Computed values

SCAN run on W2CuTi (No. 160) finished: calculated band gap = 0.00 eV
Stillinger-Weber (force field) run on zinc-blende CdTe (No. 216), -1.5% uniaxial strain along [111] finished: volume = 34.2 Å³/atom; vs measured: unstrained CdTe (F-43m): volume = 34.01 Å³/atom (diffraction)
HSE06@PBE run on SnBaF6 (No. 148) finished: calculated smallest direct gap = 7.772 eV
LDA (VWN) run on VRbBr3 (No. 194) finished: net moment = 0.60 μB/atom
SevenNet-0 (machine-learned potential) run on ordered AgTa0.5Nb0.5O3 (No. 123) (remark: without LO-TO splitting) finished: top optical phonon = 886 cm-1
PBEsol run on rock-salt GaSb finished: density = 6.877 g/cm³, mean distance to the nearest neighbour = 2.849 Å, lattice constant a = 5.697 Å, shortest distance from Ga to another atom = 2.849 Å; vs measured: GaSb (zinc blende, F-43m): density = 5.6146 g/cm³ (300 K, X-ray density)
PBE run on Ni2ZnO4 spinel, +3.6% biaxial strain in the (111) plane finished: lattice constant a = 8.401 Å, density = 5.544 g/cm³, mean distance to the nearest neighbour = 1.974 Å, shortest distance from O to its first shell of neighbours = 1.968 Å, longest distance from O to its first shell of neighbours = 2.041 Å, strain normal to the (111) plane = -2.999 %
PBEsol+D3(BJ) run on beta-MgCl2 (No. 164), +1% biaxial strain in the (0001) plane finished: mean electron mass = 0.36 m_e
r²SCAN run on body-centered tetragonal Sn (No. 139), +1.2% biaxial strain in the (110) plane (remark: doubtful) finished: energy relative to the unstrained cell = 0.946 meV/atom
rSCAN run on MoHfN2 (No. 174) (remark: doubtful: it includes the strain energy of another functional's geometry) finished: energy of formation = -1.26 eV/atom
rSCAN run on simple cubic Bi (No. 221) finished: volume = 34.8 Å³/atom; vs measured: Bi (R-3m): volume = 35.39 Å³/atom (diffraction)
mBJ run on Al4GaBN6 (No. 156) finished: calculated band gap = 4.48 eV